Task: estimate the DFT-PBEsol result for Co3Mn in P4/mmm.
Answer: net moment 2.03 μB/atom
In experiments on Co0.75Mn0.25 (alloy, Fm-3m), the saturation moment per atom is 0.5 μB (magnetisation).

Task: estimate the DFT (LDA) result for FePtB2 in Amm2 (on the lattice of FeNiB2).
Answer: net moment 0.04 μB/atom

Q: What does DFT-PBE give for a free-standing 2D crystal of VSnS4?
A: The net moment is 0.12 μB/atom.

Task: estimate the DFT-PBEsol result for silver chromite in C2/m (-1.5% biaxial strain in the (010) plane).
Answer: net moment 0.00 μB/atom